Compound & Space group & Theory & Elastic Debye temperature [K] & experimental value \\
\hline
CsLi$_3$TaNb$_3$S$_{12}$ & R$\bar{3}$, #148 & MACE-MPA-0 (machine-learned potential) & 319.2 & - \\
LaSc$_3$O$_6$ & R3, #146 & r2SCAN & 558.3 & - \\
Ta$_6$C$_5$ & C2/m, #12 & PET-MAD-S 1.6 (machine-learned potential) & 415.5 & - \\
Ti$_4$In & Immm, #71 & PBEsol & 352.7 & - \\
Cr$_{12}$Ga$_2$Sn & I4/m, #87 & MACE-MPA-0 (machine-learned potential) & 499.2 & - \\
Hf$_3$Rh$_2$CuGaAl$_2$ & Amm2, #38 & PBEsol & 352.4 & - \\
Rb$_2$GeClBr$_3$ & Immm, #71 & r2SCAN & 159.2 & - \\
Ag$_2$ZnF$_5$ & Cmcm, #63 & PBEsol & 198.0 & - \\
Ta$_3$WMo$_2$ & Cmmm, #65 & PBEsol & 307.5 & - \\
PdCoNiRhO$_6$ & R3, #146 & PET-OMat-S (machine-learned potential) & 548.2 & - \\
Cs$_2$RbAg$_3$As$_2$ & R$\bar{3}$m, #166 & r2SCAN & 113.0 & - \\
NbW$_2$Al & Immm, #71 & r2SCAN & 272.6 & - \\
YScNi$_2$Zn & Imm2, #44 & PBEsol & 323.2 & - \\
TiNb$_2$Mo$_6$ & P$\bar{1}$, #2 & PBEsol & 415.7 & - \\
AgBS2 & I-42d & PBEsol & 283.9 & - \\
MgHgGePbP$_4$ & I$\bar{4}$, #82 & PBEsol & 260.8 & - \\
InGa$_2$Al$_2$Sb$_5$ & Cm, #8 & PET-OMAD-S (machine-learned potential) & 236.7 & - \\
Mg2CuAs2O8 & P-1 & PBEsol & 437.6 & - \\
ZrW2O8 & C2/m & PET-OMat-S (machine-learned potential) & 276.0 & ZrW2O8 (P213): Debye temperature = 311 K (calorimetric, low-temperature heat capacity) \\
TaNbNi & Fddd, #70 & PBEsol & 333.4 & - \\
Pb$_5$S$_2$SeTe$_2$ & C2/m, #12 & PBEsol & 200.9 & - \\
Pd$_8$AuSn$_2$ & C2/m, #12 & PBEsol & 258.5 & - \\
Sn$_6$AsTe$_3$S$_2$ & C2/m, #12 & PBEsol & 217.4 & - \\
Al$_2$Mo$_3$W$_2$ & R$\bar{3}$m, #166 & PET-OMat-S (machine-learned potential) & 363.2 & - \\